Calculated properties

r²SCAN0 run on ilmenite (TiFeO3), geometry optimized at the r²SCAN+U level finished: computed VBM–CBM gap = 3.5 eV
r²SCAN with spin-orbit coupling run on rock-salt SrS [Fm-3m], on the r2SCAN+rVV10 structure finished: computed VBM–CBM gap = 2.9 eV; vs expt.: band gap 4.1 eV